DFT results

compound & symmetry & case & expt. & theory & remark & result \\
\hline
LaLuF6 & P2/m & +2.4% uniaxial strain along [010], other dimensions held & - & PBE & - & average nearest-neighbor distance 2.273 angstrom; d_min(La–first shell) 2.242 angstrom; maximum distance from La to its first-shell neighbors 2.480 angstrom \\
SiC & P-6m2, no. 187 & - & - & r2SCAN+rVV10 & - & frequency of the lowest Γ-point optical mode (negative values denote imaginary frequencies) 63.11 1/cm \\
W6Mo & Fmmm & +1.5% uniaxial strain along [010] & - & r2SCAN+rVV10 & - & density of electronic states g(E) within roughly 0.2 eV on either side of the Fermi level 0.419 states/eV per atom; E(ε) − E(0) 4.721 meV per atom; σ (uniaxial, tension positive) 6.447 GPa \\
alpha-PbO2-type GeO2 & Pbcn, no. 60 & - & GeO2 (phase not stated): density 4.28 g/cm³ & PBEsol & - & unit-cell parameter a 4.326 angstrom; length of lattice vector b 5.345 angstrom; cell parameter along the c axis 4.791 angstrom; density 6.274 g/cc; average nearest-neighbor distance 1.876 angstrom \\
cubic SrTiO3 & Pm-3m, no. 221 & +2% uniaxial strain along [110] & - & r2SCAN+rVV10 & - & frequency of the lowest Γ-point optical mode (negative values denote imaginary frequencies) -132.1 1/cm \\
LiFePO4 & R-3, no. 148 & +3% biaxial strain in the (0001) plane & unstrained LiFePO4 (orthorhombic olivine, Pnma): saturation moment per atom 0.6286 μB (single crystal, in a saturating field, 5 K, pulsed-field magnetization) & PBE & not the ground state & total magnetic moment per atom 0.00 μ_B/atom \\
Ge2Si3 & R3m & - & - & MACE-MPA-0 (machine-learned potential) & - & volume 21.5 Å³/atom \\
GaAl2P3 & C2221, no. 20 & - & - & GFN1-xTB (tight binding) & - & volume 21.8 Å³/atom \\